crystal; space group; case; functional; remark; result; experiment
ordered Hf0.25Ti0.75N; Cmmm, No. 65; -; r2SCAN+rVV10; -; "elongation of the equilibrium shape 1.02; flatness of the equilibrium shape 1; mean surface energy of the equilibrium shape 1.808 J/m²; formation energy of a 5 nm particle -1.820 eV per atom; sphericity of the equilibrium shape 0.81"; -
PuHgBi2; P4/nmm, No. 129; -; DFT (r2SCAN); -; "largest atomic moment 5.32 μB; magnetisation 0.00 T; size of the spin polarisation at Fermi level 0.00 %; lead of parallel spins over the best other order -16 meV per magnetic atom"; -
ordered CdTe0.25S0.75; R3m, No. 160; -; DFT (r2SCAN); -; volume 28 Å³ per atom; -
cubic BaSnO3; Pm-3m, No. 221; (1 0 0)-oriented surface; DD-RSH-CAM, as a correction to r2SCAN+rVV10; from the mean of two faces 2.0 eV apart; "ionisation energy by DD-RSH-CAM 6.40 eV; electron affinity by DD-RSH-CAM 2.55 eV"; BaSnO3 (Pm-3m): ionisation energy = 7.01 eV, electron affinity = 3.91 eV
Ca2FeMoO6; P21/c; -; r2SCAN+U; -; bulk modulus 149 GPa; -
NaAg8Al4; I4/mmm, No. 139; -; r2SCAN+rVV10; -; calculated band gap 0.0 eV; -
Sr2PtGa3; P-6m2, No. 187; -; DFT (r2SCAN); -; "density 6.40 g/cm³; energy above competing phases 21 meV/atom; cohesive energy 3.70 eV/atom; states at Fermi level 0.59 per eV per atom"; -
Ti4GaN2; P63/mmc, No. 194; -; DFT (r2SCAN); the magnetic order is undecided; "largest atomic moment 0.21 μB; magnetisation 0.00 T; size of the spin polarisation at Fermi level 0.00 %; lead of parallel spins over the best other order -2 meV per magnetic atom"; -
Bi2Ga4S9; P21/m, No. 11; -; r2SCAN+rVV10; -; bulk modulus 40 GPa; -
Sb2O(SO4)2; P41212, No. 92; -; r2SCAN+rVV10; -; volume 14 Å³ per atom; volume = 14.23 Å³/atom (diffraction)
Ac2S3; Pnma, No. 62; (1 0 1)-oriented surface; DFT (r2SCAN); -; surface energy 0.7 J/m²; -
Tl2GeF6; Fm-3m, No. 225; -; DFT (r2SCAN); -; bulk modulus 24 GPa; -
CaSn(BO3)2; R-3, No. 148; -; r2SCAN+U, scaled to measurement; -; energy of Mn²⁺'s emission from r2SCAN+U 2.30 eV; -
V4SiC2; P63/mmc, No. 194; -; DFT (r2SCAN); -; net magnetic moment 0.0 μB per atom; -
Sc2MgIr3; Cmmm; -; DFT (r2SCAN); -; volume 16 Å³ per atom; -
SrEr2O4; Pnma; -; DFT (r2SCAN); 4f moments left out; net magnetic moment 0.0 μB per atom; -
Fe3Co4Ge2; P-3m1, No. 164; -; DFT (r2SCAN); -; volume 12 Å³ per atom; -
CdZn2Te3; Cc, No. 9; -; DFT (r2SCAN); -; electronic permittivity by r2SCAN 7.76; -
Ag2BeSnTe4; I-4; -; r2SCAN+rVV10; -; "density 5.95 g/cm³; energy above competing phases 23 meV/atom; cohesive energy 3.18 eV/atom"; -
CsSrH3; Pm-3m, No. 221; -; DFT (r2SCAN); -; bulk modulus 21 GPa; -
Hf2Fe7; C2/m, No. 12; -; DFT (r2SCAN); -; "largest atomic moment 2.71 μB; magnetisation 1.48 T; size of the spin polarisation at Fermi level 13 %; lead of parallel spins over the best other order 80 meV per magnetic atom"; -
Y2N; R-3m, No. 166; -; r2SCAN+D4; -; volume 21 Å³ per atom; -
CuAu5Si; P4/mmm, No. 123; (0 0 1)-oriented surface; the study of adsorption in HSE06+D4 (starting from r2SCAN's structures); -; "adsorption energy of OH by HSE06+D4 -1.10 eV; adsorption energy of O by HSE06+D4 0.56 eV; adsorption energy of O less that of OH by HSE06+D4 1.66 eV"; -
Gd3ScO6; Cmc21, No. 36; -; DFT (r2SCAN); -; "shear modulus 61 GPa; Young's modulus 160 GPa"; -